Computed values

cubic calcium titanium trioxide (Pm-3m, no. 221) / PW91 (remark: doubtful: it includes the strain energy of another functional's geometry) / enthalpy of formation: -3.12 eV per atom; vs experiment: CaTiO3 (orthorhombic perovskite, Pnma): formation enthalpy -1660.6 kJ/mol (298 K)
PtSi (P63mc) / DFT-PBE / enthalpy of formation: -0.40 eV per atom; vs experiment: PtSi (Pnma): formation enthalpy -120 kJ/mol, or -0.62 eV/atom (298.15 K)
monoclinic Co<sub>2</sub>Cu<sub>2</sub>Hf<sub>3</sub>Sn<sub>4</sub> (C2/m, no. 12) / DFT-PBE / enthalpy of formation: -0.20 eV per atom
trigonal MgMn<sub>5</sub>S<sub>3</sub>Se<sub>3</sub> (P3m1, no. 156) / revPBE (remark: doubtful: it includes the strain energy of another functional's geometry) / enthalpy of formation: -0.70 eV per atom